Simulation summary

Be2Zn3Al5As5Te5 (P2221) was studied in DFT (r2SCAN), where its atomic volume equals 24.4 Å3/atom.
Au2 Ga1 Mg1 (P6_3/mmc, no. 194) was studied in DFT (r2SCAN), where its atomic volume equals 18.1 Å3/atom. As measured, it has a volume of 17.91 Å³/atom (297 K, diffraction).